DFT results

RuSrO4 (I41/a, No. 88)
functional: DFT (r2SCAN)
largest atomic moment: 0.80 μB
magnetisation: 0.00 T
lead of parallel spins over the best other order: -9 meV per magnetic atom

C15 HfFe2 (Fd-3m)
functional: DFT (r2SCAN)
largest atomic moment: 2.46 μB
magnetisation: 0.99 T
size of the spin polarisation at Fermi level: 5 %
lead of parallel spins over the best other order: 174 meV per magnetic atom
measured: saturation moment per atom 0.973 μB (MgCu2 type)

Ba2CoUO6 (Fm-3m)
functional: r²SCAN+U
remark: the magnetic order is undecided
largest atomic moment: 2.61 μB
magnetisation: 0.00 T
lead of parallel spins over the best other order: 0.0 meV per magnetic atom

Cr2CsCl4F3 (I41/amd, No. 141)
functional: r²SCAN+U+rVV10
largest atomic moment: 2.31 μB
magnetisation: 0.00 T
lead of parallel spins over the best other order: -10 meV per magnetic atom

FeMnF6 (P21/c, No. 14)
functional: r²SCAN+U
largest atomic moment: 4.08 μB
magnetisation: 0.00 T
lead of parallel spins over the best other order: -38.1 meV per magnetic atom

Ta4UN5 (R-3m, No. 166)
functional: DFT (r2SCAN)
remark: the magnetic order is undecided
largest atomic moment: 1.34 μB
magnetisation: 0.20 T
size of the spin polarisation at Fermi level: 44 %
lead of parallel spins over the best other order: 0.0 meV per magnetic atom

Zr2EuSrO6 (Pmn21, No. 31)
functional: DFT (r2SCAN)
remark: the magnetic order is undecided
largest atomic moment: 6.68 μB
magnetisation: 0.59 T
lead of parallel spins over the best other order: 0.0 meV per magnetic atom

Fe2Cs2OCl6 (P-1, No. 2)
functional: r²SCAN+U+rVV10
largest atomic moment: 3.56 μB
magnetisation: 0.00 T
lead of parallel spins over the best other order: -175.2 meV per magnetic atom

CoLiSb (F-43m, No. 216)
functional: DFT (r2SCAN)
largest atomic moment: 1.71 μB
magnetisation: 0.00 T
size of the spin polarisation at Fermi level: 0.0 %
lead of parallel spins over the best other order: -87.6 meV per magnetic atom

CoAgF3 (Pnma, No. 62)
functional: r²SCAN+U
largest atomic moment: 2.64 μB
magnetisation: 0.00 T
lead of parallel spins over the best other order: -34.9 meV per magnetic atom

NiTlCs2O4 (C2/m, No. 12)
functional: r²SCAN+U
largest atomic moment: 1.84 μB
magnetisation: 0.00 T
lead of parallel spins over the best other order: -28 meV per magnetic atom

Gd3RbO4F2 (P-3m1, No. 164)
functional: r²SCAN+rVV10
largest atomic moment: 6.88 μB
magnetisation: 0.00 T
lead of parallel spins over the best other order: -2 meV per magnetic atom

Cs2WI6 (I4/mmm)
functional: r²SCAN+rVV10
remark: the magnetic order is undecided
largest atomic moment: 1.43 μB
magnetisation: 0.00 T
lead of parallel spins over the best other order: -2 meV per magnetic atom

RbNiWCl6 (Pmc21)
functional: r²SCAN+U+rVV10
largest atomic moment: 1.81 μB
magnetisation: 0.00 T
lead of parallel spins over the best other order: -179.6 meV per magnetic atom

CoBeF6 (R-3, No. 148)
functional: r²SCAN+U
largest atomic moment: 0.88 μB
magnetisation: 0.00 T
lead of parallel spins over the best other order: -1 meV per magnetic atom

LiBi2FeS5 (P2/m)
functional: DFT (r2SCAN)
largest atomic moment: 3.41 μB
magnetisation: 0.00 T
lead of parallel spins over the best other order: -495 meV per magnetic atom

Fe3Ni6Si3O16 (C2, No. 5)
functional: DFT (r2SCAN)
largest atomic moment: 3.64 μB
magnetisation: 0.69 T
lead of parallel spins over the best other order: -87 meV per magnetic atom

PtMnGe (Pnma, No. 62)
functional: DFT (r2SCAN)
largest atomic moment: 4.15 μB
magnetisation: 0.00 T
size of the spin polarisation at Fermi level: 0.0 %
lead of parallel spins over the best other order: -50 meV per magnetic atom
measured: PtMnGe (P-62c): saturation moment per atom 1.1 μB (powder, 1.8 K, SQUID magnetometry)

LiAg2F6 (Pc)
functional: DFT (r2SCAN)
largest atomic moment: 0.42 μB
magnetisation: 0.00 T
lead of parallel spins over the best other order: -4 meV per magnetic atom

NiHf5Sb2 (I4/mcm, No. 140)
functional: DFT (r2SCAN)
largest atomic moment: 0.51 μB
magnetisation: 0.11 T
size of the spin polarisation at Fermi level: 18 %
lead of parallel spins over the best other order: 21 meV per magnetic atom

Sn5GaMn6Nd (P-6m2, No. 187)
functional: DFT (r2SCAN)
remark: 4f moments left out
largest atomic moment: 3.78 μB
magnetisation: 0.00 T
size of the spin polarisation at Fermi level: 0.0 %
lead of parallel spins over the best other order: -10 meV per magnetic atom

SnUPa2 (I4/mcm, No. 140)
functional: DFT (r2SCAN)
largest atomic moment: 1.70 μB
magnetisation: 0.00 T
size of the spin polarisation at Fermi level: 0.0 %
lead of parallel spins over the best other order: -91 meV per magnetic atom

FeCaO3 (R-3c, No. 167)
functional: r²SCAN+U
largest atomic moment: 3.48 μB
magnetisation: 0.87 T
size of the spin polarisation at Fermi level: 100 %
lead of parallel spins over the best other order: 10.6 meV per magnetic atom
measured: FeCaO3 (Pnma): ordered moment 3.5 μB (for Fe, the larger of two Fe moments, in a spiral model, at 15 K, by neutron diffraction, on a powder)

RuK6As4 (P63mc, No. 186)
functional: DFT (r2SCAN)
largest atomic moment: 0.90 μB
magnetisation: 0.00 T
lead of parallel spins over the best other order: -8.6 meV per magnetic atom

Mn4FeGe3 (P-31m)
functional: DFT (PBE)
largest atomic moment: 3.00 μB
magnetisation: 1.40 T
size of the spin polarisation at Fermi level: 41 %
lead of parallel spins over the best other order: 78 meV per magnetic atom
measured: Mn0.8Fe0.2Ge0.6 (alloy, P63/mcm): saturation moment per atom 1.312 μB (Sucksmith balance)

TiNiNaCl7 (C2/m, No. 12)
functional: DFT (PBE)
largest atomic moment: 1.44 μB
magnetisation: 0.04 T
lead of parallel spins over the best other order: 5 meV per magnetic atom

CsLiCr2As2 (P4/nmm)
functional: r²SCAN+rVV10
largest atomic moment: 3.24 μB
magnetisation: 0.00 T
size of the spin polarisation at Fermi level: 0.0 %
lead of parallel spins over the best other order: -9 meV per magnetic atom

AgFeOF2 (Ima2)
functional: r²SCAN+U
largest atomic moment: 3.83 μB
magnetisation: 0.00 T
lead of parallel spins over the best other order: -237 meV per magnetic atom

Fe5Zr (P6/mmm, No. 191)
functional: DFT (r2SCAN)
largest atomic moment: 2.65 μB
magnetisation: 1.59 T
size of the spin polarisation at Fermi level: 30 %
lead of parallel spins over the best other order: 135 meV per magnetic atom

AlFeCa2AsO3 (P4/nmm, No. 129)
functional: DFT (r2SCAN)
largest atomic moment: 2.76 μB
magnetisation: 0.00 T
size of the spin polarisation at Fermi level: 0.0 %
lead of parallel spins over the best other order: -158 meV per magnetic atom

Ni4ZnGeO8 (F-43m, No. 216)
functional: r²SCAN+U
largest atomic moment: 1.48 μB
magnetisation: 0.50 T
size of the spin polarisation at Fermi level: 100 %
lead of parallel spins over the best other order: 7 meV per magnetic atom

AlCuNi5Mn (Immm, No. 71)
functional: DFT (r2SCAN)
largest atomic moment: 3.55 μB
magnetisation: 0.69 T
size of the spin polarisation at Fermi level: 27 %
lead of parallel spins over the best other order: 138 meV per magnetic atom